DFT results

1. Ni2TaAl (Fm-3m): rev-vdW-DF2 lattice constant a 5.954 Å [experimental value: a = 5.96 Å]
2. beta-SiC: AM05 isotropic shear modulus 187 GPa, isotropic Young's modulus 437 GPa, isotropic Poisson's ratio 0.170, elastic constant C11 389 GPa, elastic constant C12 137 GPa, elastic constant C13 137 GPa [experimental value: shear modulus = 192 GPa (zinc blende (3C, beta), quoted earlier experiment), Young's modulus = 430 GPa (β, cubic), Poisson's ratio = 0.19 (β), C11 = 390 GPa (cubic), C12 = 142 GPa (cubic)]
3. cristobalite-like BPO4, on the r2SCAN structure: evGW0 calculated band gap 11.64 eV
4. EuO (europium oxide) (Fm-3m, #225): revPBE calculated band gap 0.00 eV [experimental value: optical gap = 1.11 eV (298 K, optical absorption)]
5. alpha-Bi2O3 (P21/c): HSE06 calculated least direct gap 3.69 eV [experimental value: Bi2O3 (β, tetragonal, P-421c): band gap = 2.58 eV]
6. rhombohedral FeBiO3: PBE+U calculated least direct gap 2.18 eV
7. antifluorite Mg2Si, on the r2SCAN structure: LC-ωPBE calculated least direct gap 6.79 eV [experimental value: smallest direct gap = 2.17 eV (roughly, at 77 K, by reflectivity)]
8. Eu2W3O12 (europium tungsten oxide) (C2/c, #15): revPBE+D3 (remark: D3 may have made this false) volume 14.3 Å³ per atom [experimental value: volume = 13.89 Å³/atom (diffraction)]
9. chalcopyrite CuGaS2 (I-42d): RPBE bulk modulus 66 GPa [experimental value: bulk modulus = 97 GPa]
10. VCl3 (vanadium chloride) (R-3, #148): PBEsol lattice constant a 5.910 Å, lattice constant c 18.305 Å [experimental value: a = 6.012 Å (BiI3 type)]
11. Th3N4 (thorium nitride) (R-3m, #166): PET-OMat (a learned potential that was trained on PBE), at its own relaxed structure and not DFT's formation energy -1.60 eV per atom [experimental value: formation enthalpy = -1315 kJ/mol (298.15 K, National Bureau of Standards evaluation of thermochemical measurements)]
12. EuPd2Si2 (I4/mmm): rVV10 volume 18.3 Å³ per atom
13. Sm-Pd-Al compound SmPd2Al3 (P6/mmm, #191): MS2 volume 17.6 Å³ per atom [experimental value: volume = 17.76 Å³/atom (diffraction)]
14. β-FeB (Pnma, #62): vdW-DF-cx net magnetic moment 0.56 μB per atom [experimental value: saturation moment per atom = 0.56 μB (extrapolated to 0 K)]
15. SrMn2As2 (strontium manganese arsenide) (P-3m1, #164): r2SCAN0 formation energy -1.09 eV per atom
16. B11 AuTi: vdW-DF-cx volume 16.5 Å³ per atom [experimental value: AuTi (Pm-3m): volume = 17.23 Å³/atom (diffraction)]
17. YMnO3 (P63cm): revPBE calculated band gap 0.59 eV [experimental value: optical gap = 1.28 eV (hexagonal, single crystal, 298 K, absorption edge)]
18. delafossite CuLaO2: PBE0 (remark: the highest polar mode's) TO phonon at Γ 609 cm⁻¹
19. wulfenite (PbMoO4) (I41/a): r2SCAN highest phonon at Γ with LO-TO splitting 893 cm⁻¹
20. tellurobismuthite (Bi2Te3): BEEF-vdW calculated least direct gap 0.71 eV [experimental value: smallest direct gap = 0.18 eV]
21. cubic Laves phase Pt2Gd: r2SCANh formation energy -1.18 eV per atom [experimental value: formation enthalpy = -299.9 kJ/mol (powder, direct synthesis calorimetry)]
22. AgBiP2Se6 (R-3), on the r2SCAN+rVV10 structure: G0W0@r2SCAN calculated least direct gap 2.31 eV [experimental value: smallest direct gap = 1.67 eV (20 K, micro-thermoreflectance)]
23. ZrSeS (P3m1, #156): rev-vdW-DF2 lattice constant a 3.712 Å, lattice constant c 5.991 Å
24. PbFCl-type LaOCl: r2SCAN lattice constant a 4.116 Å, lattice constant c 6.945 Å [experimental value: a = 4.11, c = 6.87 Å (PbFCl type)]